Calculated properties

## ordered Mg0.5Hg0.5S (space group P-4m2), -1% uniaxial strain parallel to [001]
GW (G0W0@PBE) results
theoretical VBM–CBM gap: 1.97 eV

## half-Heusler ScNiSb
AM05 results
theoretical VBM–CBM gap: 0.34 eV
lab value: band gap 0.38 eV (Arrhenius fit of resistivity)

## cadmium thiogallate (CdGa2S4)
HSEsol results
theoretical VBM–CBM gap: 3.28 eV
lab value: band gap 3.44 eV (298 K, direct; nature of gap disputed, absorption)

## F1 Li1 (space group Fm-3m), +3% uniaxial deformation along [001], cell otherwise fixed
GW (G0W0@PBEsol) results
theoretical VBM–CBM gap: 13.20 eV
lab value: unstrained F1 Li1 (Fm-3m): band gap 14.4 eV

## antifluorite K2Se (space group Fm-3m)
HSEsol results
theoretical VBM–CBM gap: 3.03 eV

## K4BrCl3 (space group Pm-3m)
HSE06 results
theoretical VBM–CBM gap: 6.16 eV

## LaAuGe (space group P63mc), +0.75% biaxial strain in the (0001) plane
r2SCAN results
theoretical VBM–CBM gap: 0.00 eV

## ordered AlAs0.5P0.5 (space group P-4m2), 3:3 superlattice
vdW-DF2 results
theoretical VBM–CBM gap: 1.68 eV